Calculated properties

δ-gallium selenide, Ru<sub>Se</sub> by the study of a defect (r²SCAN+rVV10, against HSE06's band edges) → defect's formation energy in mid-gap, under the growth that favours it 3.59 eV
Sr<sub>3</sub>BiN (P6<sub>3</sub>/mmc, hexagonal) by hybrid DFT (HSE06) → calculated least direct gap 0.84 eV, calculated band gap with spin-orbit coupling 0.53 eV; vs lab value: Sr3BiN (Pm-3m): band gap 0.89 eV (powder, diffuse reflectance), optical gap 0.89 eV (at an unstated temperature, by diffuse reflectance, on a powder)
Ca7LaAg16Te16 (P-3m1) by HSEsol → calculated band gap 0.00 eV
AgIrS<sub>2</sub>(001) (P2<sub>1</sub>/m, monoclinic) by DFT (r2SCAN) → surface energy 1.00 J/m²